DFT results

PET-MAD-S 1.6 (machine-learned potential) gives tetragonal Cd4HgSeTe4 [I-4, #82] (uniaxial [110] strain of +1.2%) (remark: without LO-TO splitting) a highest-frequency Γ mode without LO–TO splitting of 165 cm-1.
PBEsol predicts that trigonal barium disilicide (uniaxial [0001] strain of -1.2%) (remark: without LO-TO splitting) has a highest-frequency Γ mode without LO–TO splitting of 414 cm-1. When BaSi2 (orthorhombic, Pnma) is measured, the highest zone-centre phonon is 486 cm⁻¹ (film, Raman microscopy).
r2SCAN gives tetragonal ZrAgGa2 intermetallic [P4/mmm, #123] (under biaxial strain of -1.5% in the (001) plane) (remark: without LO-TO splitting) a highest-frequency Γ mode without LO–TO splitting of 227 cm-1.
PBEsol gives trigonal magnesium zinc phosphide MgZn2P2 [P-3m1, #164] (remark: without LO-TO splitting) a highest-frequency Γ mode without LO–TO splitting of 296 cm-1.
r2SCAN+D3(BJ)-ATM gives MgZn4O5 [I-4] (remark: without LO-TO splitting) a highest-frequency Γ mode without LO–TO splitting of 559 cm-1.
r2SCAN+D3(BJ) predicts that monoclinic HfZrSe2Te2 [C2/m, #12] (-2.4% (100) biaxial strain, out-of-plane dimension fixed) (remark: without LO-TO splitting) has a highest-frequency Γ mode without LO–TO splitting of 241 cm-1.
PBEsol gives TiMo5IrAg [Pmm2] (remark: without LO-TO splitting) a highest-frequency Γ mode without LO–TO splitting of 322 cm-1.
Stillinger-Weber (force field) gives rhombohedral cadmium sulphide [R3m, #160] (+2.25% (0001) biaxial strain, out-of-plane dimension fixed) (remark: without LO-TO splitting) a highest-frequency Γ mode without LO–TO splitting of 369 cm-1. In experiments on CdS (F-43m), the highest zone-centre phonon is 246 cm⁻¹ (film, 4.1 nm, 100 K, in situ resonant Raman).
r2SCAN predicts that monoclinic wolframite scandium niobate (remark: without LO-TO splitting) has a highest-frequency Γ mode without LO–TO splitting of 821 cm-1.
PBEsol predicts that In3Ga2N5 [R3m] (remark: without LO-TO splitting) has a highest-frequency Γ mode without LO–TO splitting of 682 cm-1.
PBEsol predicts that orthorhombic NbMoAl intermetallic [Imma, #74] (remark: without LO-TO splitting) has a highest-frequency Γ mode without LO–TO splitting of 514 cm-1.
r2SCAN+D3(BJ) gives rutile germania (uniaxial [110] strain of +1%) (remark: without LO-TO splitting) a highest-frequency Γ mode without LO–TO splitting of 854 cm-1. In the lab, unstrained GeO2 (rutile, P42/mnm) shows a highest zone-centre phonon of 870 cm⁻¹ (single crystal, B2g, Raman).
HSE06 predicts that Ag2TlPO4 [I-42m] (remark: without LO-TO splitting) has a highest-frequency Γ mode without LO–TO splitting of 979 cm-1.
PET-MAD-S 1.6+D3(BJ) (machine-learned potential) gives orthorhombic Cs2H2FI3 [Fmm2, #42] (remark: without LO-TO splitting) a highest-frequency Γ mode without LO–TO splitting of 3296 cm-1.
PBEsol gives cubic strontium gallate [Fd-3m, #227] (lattice parameters set to SrSc2O4 values) (remark: without LO-TO splitting) a highest-frequency Γ mode without LO–TO splitting of 607 cm-1.
r2SCAN predicts that chalcopyrite cadmium tin arsenide [I-42d, #122] (+1.6% (110) biaxial strain, out-of-plane dimension fixed) (remark: without LO-TO splitting) has a highest-frequency Γ mode without LO–TO splitting of 216 cm-1.
r2SCAN predicts that In2Al2N3As [Cmm2] (remark: without LO-TO splitting) has a highest-frequency Γ mode without LO–TO splitting of 619 cm-1.
HSE06 gives orthorhombic La2CuPS5 [Ima2, #46] (remark: without LO-TO splitting) a highest-frequency Γ mode without LO–TO splitting of 496 cm-1.
r2SCAN gives cubic NiCo3 intermetallic [Pm-3m, #221] (lattice parameters set to MoCo3 values) (remark: without LO-TO splitting) a highest-frequency Γ mode without LO–TO splitting of 233 cm-1.
r2SCAN predicts that LaCeIr2Ga6 [Amm2] (-1% biaxial strain in the (001) plane) (remark: without LO-TO splitting) has a highest-frequency Γ mode without LO–TO splitting of 251 cm-1.
SevenNet-0 (machine-learned potential) gives monoclinic cadmium lead tin sulfide CdPb3Sn2S6 [Pm, #6] (P = 3 GPa) (remark: without LO-TO splitting) a highest-frequency Γ mode without LO–TO splitting of 241 cm-1.
r2SCAN predicts that trigonal PtCu2 intermetallic [P-3m1, #164] (remark: without LO-TO splitting) has a highest-frequency Γ mode without LO–TO splitting of 248 cm-1.
PBEsol predicts that monoclinic CaGe4O9 [C2, #5] (under biaxial strain of +0.5% in the (010) plane) (remark: without LO-TO splitting) has a highest-frequency Γ mode without LO–TO splitting of 861 cm-1.
PET-OMat-S (machine-learned potential) predicts that trigonal barium calcium bromide BaCa2Br6 [P-31m, #162] (uniaxial [0001] strain of +2.4%) (remark: without LO-TO splitting) has a highest-frequency Γ mode without LO–TO splitting of 199 cm-1.
r2SCAN predicts that tetragonal ordered Mg0.5Cd0.5S [I-42d, #122] (remark: without LO-TO splitting) has a highest-frequency Γ mode without LO–TO splitting of 352 cm-1.
PBEsol gives tetragonal CaPt2SiGe [I4mm, #107] (remark: without LO-TO splitting) a highest-frequency Γ mode without LO–TO splitting of 365 cm-1.
rev-vdW-DF2 gives trigonal Sn3SSe5 [P3m1, #156] (remark: without LO-TO splitting) a highest-frequency Γ mode without LO–TO splitting of 288 cm-1.
HSE06 predicts that orthorhombic Sr2Au3Ga intermetallic [Pmm2, #25] (remark: without LO-TO splitting) has a highest-frequency Γ mode without LO–TO splitting of 185 cm-1.
PBEsol predicts that monoclinic calcium metaniobate [C2/m, #12] (remark: without LO-TO splitting) has a highest-frequency Γ mode without LO–TO splitting of 847 cm-1. As measured, CaNb2O6 (Pbcn) has a highest zone-centre phonon of 904 cm⁻¹ (powder, FT-Raman at room temperature).
PBEsol predicts that monoclinic barium scandium gold telluride BaScAuTe3 [P2_1/m, #11] (remark: without LO-TO splitting) has a highest-frequency Γ mode without LO–TO splitting of 231 cm-1.
MACE-MPA-0+D3(BJ) (machine-learned potential) gives Zn2Ge2P2SbAs [P1] (+2.4% biaxial strain in the (001) plane, other dimensions held) (remark: without LO-TO splitting) a highest-frequency Γ mode without LO–TO splitting of 323 cm-1.
r2SCAN gives InAlS2 [C2/c] (remark: without LO-TO splitting) a highest-frequency Γ mode without LO–TO splitting of 509 cm-1.